| Crystal | Space group | Case | Method | Remark | Result | experimental value |
|---|---|---|---|---|---|---|
| trigonal Al2 C1 S1 | P3m1 | - | DFT-PBE | doubtful | harmonic average of the effective mass of holes over crystal directions 0.531 mₑ | - |
| monoclinic Al1 B2 In1 N4 | Cm | - | SCAN | - | harmonic average of the effective mass of holes over crystal directions 0.968 mₑ | - |
| Pd3P2S8 | P-3m1 | sheet, 1 layer | PBE+D3(BJ) | doubtful | harmonic average of the effective mass of holes over crystal directions 1.077 mₑ | - |
| portlandite (CaH₂O₂) | - | - | PBE+D3(BJ) | - | harmonic average of the effective mass of holes over crystal directions 1.272 mₑ | - |
| monoclinic Br2 Cl3 F5 Na8 Tl2 | Pm | - | DFT-PBEsol | - | harmonic average of the effective mass of holes over crystal directions 0.862 mₑ | - |
| trigonal S1 Se1 W1 | P-3m1 | - | rev-vdW-DF2 | - | harmonic average of the effective mass of holes over crystal directions 0.821 mₑ | - |
| monoclinic Ge1 O8 Si2 Zr1 | P2/m | - | DFT (LDA) | - | harmonic average of the effective mass of holes over crystal directions 1.563 mₑ | - |
| CdGeBrCl5 | - | sheet | DFT-r2SCAN | doubtful | harmonic average of the effective mass of holes over crystal directions 2.989 mₑ | - |
| orthorhombic O4 Sn3 Zn1 | Pmm2 | 2D sheet, 2 monolayers | r²SCAN+D3(BJ) | - | harmonic average of the effective mass of holes over crystal directions 0.666 mₑ | - |
| Hg1 S3 Sb1 | - | 2D sheet | PBEsol+D3 | - | harmonic average of the effective mass of holes over crystal directions 0.430 mₑ | - |
| triclinic Al2 As4 In3 Sb1 | P1 | - | r²SCAN+D3(BJ) | - | harmonic average of the effective mass of holes over crystal directions 0.133 mₑ | - |
| monoclinic Cs1 F2 N2 Re1 | C2/c | - | DFT-PBE | doubtful | harmonic average of the effective mass of holes over crystal directions 0.728 mₑ | - |
| NaAgGeS3 | P21 | - | DFT-PBEsol | - | harmonic average of the effective mass of holes over crystal directions 1.200 mₑ | - |
| AlInGa2S6 | R3 | - | SCAN | - | harmonic average of the effective mass of holes over crystal directions 0.622 mₑ | - |
| Ba2SrCl6 | P-62m | - | PBE+D4 | - | harmonic average of the effective mass of holes over crystal directions 1.300 mₑ; largest normal-mode wavenumber at the simulation cell's Brillouin-zone center 227.2 1/cm; formation energy referenced to the P-62m phases of BaCl₂ and SrCl₂ -6.378 meV per atom | - |
| hexagonal As1 Br3 Cl2 Mg4 | P-62m | - | SCAN | doubtful | harmonic average of the effective mass of holes over crystal directions 2.980 mₑ | - |
| rhombohedral Al2 In1 O6 Y1 | R3 | - | RPBE | - | harmonic average of the effective mass of holes over crystal directions 1.670 mₑ | - |
| monoclinic Cd1 Mg1 Mo2 O8 | P2 | - | DFT (LDA) | doubtful | harmonic average of the effective mass of holes over crystal directions 1.630 mₑ | - |
| monoclinic Hf1 Pt1 S2 Se2 | Pm | 2D sheet, 2 monolayers | PBE+D3(BJ) | doubtful: the gap is so narrow that the bands may be inverted | harmonic average of the effective mass of holes over crystal directions 0.324 mₑ | - |
| monoclinic yttrium chloride | C2/m | 2D sheet, 1-layer | rSCAN | - | harmonic average of the effective mass of holes over crystal directions 2.925 mₑ | - |
| 3R-molybdenum disulfide | R3m | - | rSCAN | - | harmonic average of the effective mass of holes over crystal directions 0.718 mₑ | MoS2 (2H, P63/mmc): hole mass = 0.8 m_e (in the basal plane, 20 K, ARPES) |
| tetragonal Cs1 F2 K1 | P4/mmm | - | DFT-r2SCAN | doubtful | harmonic average of the effective mass of holes over crystal directions 1.589 mₑ | - |
| SnGe2S6 | C2 | - | DFT-PBEsol | doubtful | harmonic average of the effective mass of holes over crystal directions 1.369 mₑ | - |
| rhombohedral Ca2 Hf1 O6 Zr1 | R3m | - | DFT-PBE | - | harmonic average of the effective mass of holes over crystal directions 1.530 mₑ | - |
| tetragonal Al4 As1 Bi1 Sb2 | I-42m | - | mBJ | - | harmonic average of the effective mass of holes over crystal directions 0.201 mₑ | - |
| K2NaAlAsP | Ima2 | - | DFT-PBE | - | harmonic average of the effective mass of holes over crystal directions 2.367 mₑ; isotropic shear modulus μ (Hill approximation) 15.25 GPa; Young's modulus E in the Hill approximation 37.37 GPa; largest normal-mode wavenumber at the simulation cell's Brillouin-zone center 364.4 1/cm; formation energy referenced to the Ibam phases of K₂NaAlAs₂ and K₂NaAlP₂ 1.115 meV per atom; νH 0.225 | - |
| trigonal Cd2 Cl6 Mg1 | P-31m | 2D sheet, 2 monolayers | WC+SOC | doubtful | harmonic average of the effective mass of holes over crystal directions 1.367 mₑ | - |
| HfSn2S6 | C2/m | sheet, 1 layer | DFT (LDA) | - | harmonic average of the effective mass of holes over crystal directions 0.347 mₑ | - |
| rhombohedral indium monotelluride | R3m | 2D sheet, 2 monolayers | PBE+D3(BJ) | - | harmonic average of the effective mass of holes over crystal directions 1.086 mₑ | - |
| orthorhombic Hf1 S4 Sn1 | Imma | - | DFT-PBE | - | harmonic average of the effective mass of holes over crystal directions 0.338 mₑ | - |
| Lu2TaNbO8 | P2 | - | DFT-PBE | - | harmonic average of the effective mass of holes over crystal directions 1.918 mₑ; formation energy referenced to the P2/c phases of LuTaO₄ and LuNbO₄ 3.245 meV per atom | - |
| monoclinic indium monoselenide | C2/m | - | DFT-r2SCAN | - | harmonic average of the effective mass of holes over crystal directions 0.317 mₑ | InSe (hexagonal): hole mass = 0.5 m_e (in the basal plane) |